DFT-r2SCAN predicts that ZnSi<sub>7</sub>P<sub>2</sub> [#119] has a volume of 20 Å³ per atom.
DFT-r2SCAN predicts that Mn2FeN3 [P-3m1] has a formation energy of -0.4 eV per atom.
DFT-r2SCAN predicts that Fe<sub>3</sub>Si (triiron silicide) [#223] has a formation energy of -0.2 eV per atom. As measured, Fe3Si (Fm-3m) has a formation enthalpy of -94.1 kJ/mol (298 K).
r2SCAN+rVV10 gives the InAlS<sub>2</sub> (110) surface [#140] (remark: perhaps lowered by a distortion) a surface energy of 0.7 J/m².
DFT-r2SCAN gives RbLaIr<sub>4</sub>Ge<sub>2</sub>Si<sub>2</sub> [#123] a magnetic moment of 0.0 μB per atom.
DFT-r2SCAN predicts that cubic cadmium difluoride has a density of 6.39 g/cm³, an energy above competing phases of -860 meV/atom and a cohesive energy of 3.44 eV/atom. As measured, it has a density of 6.39 g/cm³ and a cohesive energy of 229.8 kcal/mol.
DFT-r2SCAN gives MnP-type WP [Pnma] a volume of 15 Å³ per atom. In the lab, WP (Pnma) shows a volume of 14.39 Å³/atom (diffraction).
r2SCAN+rVV10 gives GaBrCl<sub>2</sub> [#70] a formation energy of -1.2 eV per atom.
DFT-r2SCAN gives a neutral N monovacancy (V<sub>N</sub>) in CaGd<sub>3</sub>Tb<sub>4</sub>N<sub>8</sub> [#65] (N-rich limit) a formation energy of 0.5 eV.
r2SCAN+rVV10 gives Ti16N17 [P-1] a bulk modulus of 288 GPa.
DFT-r2SCAN gives CaTaN<sub>2</sub> [#166] a calculated band gap of 0.0 eV.
DFT-r2SCAN gives Ba<sub>4</sub>HfN<sub>4</sub> [#2] a volume of 22 Å³ per atom.
DFT-r2SCAN predicts that La4ZrN5 [I4] has a density of 6.90 g/cm³, an energy above competing phases of 12 meV/atom, a cohesive energy of 6.14 eV/atom and a states at Fermi level of 0.21 per eV per atom.
DFT-r2SCAN gives PbBe<sub>4</sub>HfO<sub>7</sub> [#186] a density of 7.24 g/cm³, an energy above competing phases of 31 meV/atom and a cohesive energy of 6.28 eV/atom.
r2SCAN+rVV10 gives Sc<sub>3</sub>AlO<sub>6</sub> [#148] a magnetic moment of 0.0 μB per atom.
r2SCAN+D4 predicts that rhombohedral Bi4AuTe3 [No. 166] has a formation energy of -0.2 eV per atom.